First-principles data

Task: estimate the r2SCAN result for BBeCCaN (space group Fmmm).
Answer: energy of formation -0.8 eV/atom

Task: estimate the r2SCAN result for ordered Ni2BeGe0.5Si0.5 (space group P4/mmm).
Answer: density 7.23 g/cm³, energy above competing phases 42 meV/atom, cohesive energy 4.74 eV/atom and states at Fermi level 0.42 per eV per atom

Q: What does r2SCAN give for C3MoZr2 (space group Immm)?
A: The net moment is 0.0 μB/atom.

Q: What does AMSET without the carriers' screening of phonons (r²SCAN's bands fitted to HSE06's, with spin-orbit coupling) give for O5V2 (space group P4/n) (temperature: 900, bands: hse06, carriers: electrons, doping: 19)?
A: The Seebeck coefficient with 10¹⁹ electrons per cm³ at 900 K by AMSET is -511 μV/K, the peak power factor with electrons at 900 K by AMSET is 4.9 μW/(cm K²), the peak power factor with electrons at 900 K by AMSET along the best axis is 7.3 μW/(cm K²), the ratio of the best axis's peak power factor with electrons at 900 K by AMSET to the worst axis's at that doping is 69.8 and the peak figure of merit with electrons at 900 K for an assumed lattice is 0.36.

Q: What does r2SCAN give for Gd3Ge4LuO14 (space group R-3m) (remark: the magnetic order is undecided)?
A: The net moment is 0.3 μB/atom.

Task: estimate the r2SCAN result for Mn2Si (space group P6_3/mmc).
Answer: density 6.05 g/cm³, energy above competing phases 90 meV/atom, cohesive energy 3.97 eV/atom and states at Fermi level 0.34 per eV per atom
Measurements on Mn2Si (phase not stated) find a density of 6.2 g/cm³ (288 K).

Q: What does r2SCAN give for the (01-13) InSb2Se4Te2Tl3 surface (space group P-3m1)?
A: The surface energy is 0.2 J/m2.

Q: What does r2SCAN give for Ge3Ir2Te3 (space group R-3)?
A: The energy of formation is -0.4 eV/atom.

Q: What does G0W0 from r²SCAN give for BiPbTe2 (space group R-3m)?
A: The lifetime of electrons at 2 eV by G0W0 is 4.6 fs, the inelastic mean free path of electrons at 2 eV by G0W0 is 5.4 nm, the inelastic mean free path of electrons at 5 eV by G0W0 is 2.2 nm, the lifetime of holes at 2 eV by G0W0 is 14.8 fs and the inelastic mean free path of holes at 2 eV by G0W0 is 11.3 nm.

Task: estimate the r2SCAN result for skutterudite Co2Ge3Te3 (space group R-3).
Answer: volume 21 Å³/atom

Task: estimate the r2SCAN result for Hf3O (space group R-3c).
Answer: shear modulus 85 GPa and Young's modulus 217 GPa

Q: What does HSEsol give for ordered Ga0.6Al0.4As (space group C2)?
A: The energy of formation is -0.5 eV/atom.

Q: What does r2SCAN give for PZr (space group Fm-3m)?
A: The root-mean-square Fermi velocity is 8.40 10⁵ m/s, the plasma frequency along a is 6.72 eV, the plasma frequency along b is 6.72 eV and the plasma frequency along c is 6.72 eV.

Q: What does derived from AMSET without the carriers' screening of phonons (r²SCAN's bands fitted to HSE06's, with spin-orbit coupling), and from the phonons' Boltzmann equation (r²SCAN) give for ScSe2Te2Y (space group P2_1/c) (temperature: 600, bands: hse06, carriers: electrons, doping: 19)?
A: The peak figure of merit with electrons at 600 K for the lattice scaled from 300 K is 2.32.

Task: estimate the r2SCAN result for B4MnRe (space group Pmmn).
Answer: bulk modulus 268 GPa

Task: estimate the r2SCAN result for As2GaLiZn (space group Fdd2).
Answer: bulk modulus 64 GPa

Task: estimate the Meep, on r²SCAN with the gap of HSE06 result for SrTcO3 (space group P63/mmc).
Answer: wire-grid extinction ratio at 365 nm 22.3 dB and wire-grid transmittance at 365 nm 69 %

Q: What does r2SCAN give for Zn3P2 (space group Ia-3)?
A: The volume is 18 Å³/atom.
Measurements on Zn3P2 (P42/nmc) find a volume of 18.59 Å³/atom (diffraction).

Task: estimate the r2SCAN result for the (40-41) As3O6Sb surface (space group R3c) (remark: perhaps lowered by a distortion).
Answer: surface energy 0.2 J/m2

Task: estimate the HSE06 result for Bi3DyO13PbSi3 (space group P6_3) (remark: 4f levels left out).
Answer: computed least direct gap 5.11 eV

Q: What does r²SCAN+U give for Cs4Cu6O5 (space group P31m)?
A: The net moment is 0.0 μB/atom.

Q: What does r2SCAN give for AgB3HfMg (space group R-3m)?
A: The computed band gap is 0.0 eV.

Q: What does PBEsol, for the best-conducting or the mean polarisation give for Mo11N22Na6Zn5 (space group P3m1) (wavelength: 633, thickness: 10) (remark: above a zero of ε1 at 0.92 eV that is too damped to count)?
A: The energy of the lowest plasmon for the best-conducting or the mean polarisation is 13.45 eV.

Task: estimate the r2SCAN result for the (102) CdCu5Se4Sn2Te4 surface (space group P-42m).
Answer: surface energy 0.4 J/m2